Calculated properties

Task: estimate the HISS result for Sn3HfSSe7 (Cm).
Answer: computed VBM–CBM gap 0.73 eV

Task: estimate the DD-r2SCANH result for NaScPb2O6 (R3, rhombohedral).
Answer: computed VBM–CBM gap 2.23 eV

Q: What does mBEEF give for Si2H4O2SSe (Pc, monoclinic)?
A: The computed VBM–CBM gap is 3.63 eV.

Q: What does mBJ give for In5AlN6 (Pm, monoclinic)?
A: The computed VBM–CBM gap is 1.00 eV.

Q: What does r2SCAN+D3(BJ) give for C2H6N10S2 (P-1, triclinic) (biaxially strained by -1% in the (001) plane)?
A: The computed VBM–CBM gap is 2.50 eV.

Task: estimate the HSE06+D3(BJ) result for NbMoWSSe5 (Cm) (+3.6% biaxial strain in the (001) plane).
Answer: computed VBM–CBM gap 0.00 eV

Q: What does hybrid DFT (HSE06) give for V2GaS4 (I41/amd, tetragonal) (+2% strain along [110], no Poisson relaxation) (remark: doubtful: the run may have ended in a false, metastable or unconverged electronic or spin state)?
A: The computed VBM–CBM gap is 0.00 eV.

Task: estimate the rVV10 result for Ti2Sn2S7Se (P3m1) (remark: doubtful: the gap is so narrow that the bands may be crossed or inverted).
Answer: computed VBM–CBM gap 0.04 eV

Q: What does HSEsol+SOC give for CaCu2Sn2 (C2/m, monoclinic)?
A: The computed VBM–CBM gap is 0.00 eV.

Task: estimate the HSE03 result for Ta3Sn (Pm-3n).
Answer: computed VBM–CBM gap 0.00 eV
In experiments on it, the band gap is 0 eV (A15, a metal, no gap).

Task: estimate the hybrid DFT (HSE06) result for Hf2S2SeTe (Cm, monoclinic) (Cm ordering, 50% unlike pairs) (remark: doubtful: a label or description may not fit the structure that was computed).
Answer: computed VBM–CBM gap 0.55 eV

Task: estimate the DD-r2SCANH result for C6H4Br2O2S (Pc, monoclinic) (biaxially strained by -2% in the (001) plane).
Answer: computed VBM–CBM gap 5.47 eV

Task: estimate the DFT (r2SCAN) result for Ta2Ir5Co (Amm2, orthorhombic) (biaxially strained by +1% in the (001) plane).
Answer: computed VBM–CBM gap 0.00 eV

Q: What does hybrid DFT (HSE06) give for RhPtCu2Al2 (Fmm2, orthorhombic)?
A: The computed VBM–CBM gap is 0.00 eV.

Task: estimate the DFT (r2SCAN) result for FeSi-type PtAl (uniaxial [001] strain of -1.6%).
Answer: computed VBM–CBM gap 0.00 eV
As measured, unstrained PtAl (cubic chiral B20 (FeSi type), P213) has a band gap of 0 eV (metallic, no gap).

Q: What does rMS-RPBEl give for Ti2SiMoC4 (P3m1, trigonal)?
A: The computed VBM–CBM gap is 0.00 eV.

Task: estimate the DD-r2SCANH result for KMnCl3 (Pm-3m).
Answer: computed VBM–CBM gap 6.87 eV

Task: estimate the HISS result for MgY5Mn3Ni3 (Imm2).
Answer: computed VBM–CBM gap 0.00 eV

Q: What does DFT (r2SCAN) give for Mn2FePd9 (P-3m1)?
A: The computed VBM–CBM gap is 0.00 eV.

Task: estimate the BEEF-vdW result for LiAgBi2Se4 (P2/m, monoclinic).
Answer: computed VBM–CBM gap 0.41 eV

Q: What does SOGGA give for C4H5N3O5 (P-1, triclinic)?
A: The computed VBM–CBM gap is 2.62 eV.

Task: estimate the hybrid DFT (HSE06) result for WSnS2Se2 (P-3m1, trigonal).
Answer: computed VBM–CBM gap 0.00 eV

Q: What does HSEsol give for In3AlGa2P3Sb3 (P31c, trigonal)?
A: The computed VBM–CBM gap is 0.56 eV.

Task: estimate the mTASK result for lithium nitride (Cmcm, orthorhombic).
Answer: computed VBM–CBM gap 2.58 eV
In the lab, Li3N (hexagonal alpha-Li3N, P6/mmm) shows a band gap of 2.18 eV (single crystal, optical measurement).